Calculated properties

Formula  Space group  Theory  Volume [Å³ per atom]  measured
La3AlGe  Pmc21  PBEsol  28  -
orthorhombic SiSe2  Ibam  r²SCAN+D4  28  volume 28.28 Å³/atom (diffraction)
ordered TaTe0.5S1.5  P21/m  r2SCAN  23  -
CuGeF6  I4/mmm  r2SCAN  14  -
Zn2GaAsN4  I-4  HSE06  11  -
ordered Mg0.25Zn0.75S  P-43m  r2SCAN  20  -
Mn2Rh  I4/mmm  r2SCAN  14  -
Y6Al2SiS14  P3  r2SCAN  21  -